First-principles data

compound	symmetry	case	method	volume [Å³ per atom]	expt.
A15 V$_3$Si	Pm$\bar{3}$n	under biaxial strain of -2% in the (001) plane	PBE	12.8	unstrained V3Si (Pm-3n): volume 13.03 Å³/atom (diffraction)